Simulation summary

According to DFT-r2SCAN, Sn2GeSi5 in Pm has a heat of formation of 0.1 eV atom⁻¹.
According to DFT-r2SCAN, pyrochlore-type In2Si2O7 (pressurized to 6 GPa) has an average electron effective mass of 0.31 m₀.
According to SevenNet-l3i5 (machine-learned potential), Pb2HfTiO6 in #123 (remark: without LO-TO splitting) has a highest-frequency Γ mode without LO–TO splitting of 770 1/cm.
At the HSEsol level, CdZnS2 in #115 (pressurized to 4.5 GPa) shows a calculated minimum direct energy gap of 2.642 eV.
At the MACE-MPA-0 (machine-learned potential) level, MnFeGa2F10 in #12 shows a cell volume per atom of 14 Å³ per atom.
At the DFT-PBEsol level, CuCrHfSe4 in #10 (uniaxially strained by +1% along [001]) shows a d_max from Cu to its first coordination shell of 2.649 Å and a strain averaged over the two transverse directions of -0.292 %.
According to HSE06@PBE, La3YO6 in #6 (-1.5% isotropic strain within the (001) plane) has a calculated minimum direct energy gap of 5.681 eV.
At the DFT-PBE level, a nanosheet of SnSb2Te4 shows a wavenumber of the lowest-lying optical phonon at the Brillouin zone centre (negative if imaginary) of 30.28 1/cm.
According to PBE+D3(BJ), GeSi2N4 in Cc (-1% biaxial strain in the (010) plane) has a calculated minimum direct energy gap of 3.421 eV.
According to DFT-r2SCAN, SnAs2S2Te2 in #119 (in the SnSb2S2Te2 lattice) has a density of states N(E) averaged over approximately E_F ± 0.2 eV of 0.596 states/eV per atom.
When Ti2S (Pnnm) is measured, the volume is 14.72 Å³/atom (diffraction). At the DFT (LDA) level, Ti2S in P-3m1 shows a cell volume per atom of 15 Å³ per atom.
According to DFT-PBEsol, GeH4 in #63 has a heat of formation of 0.3 eV atom⁻¹.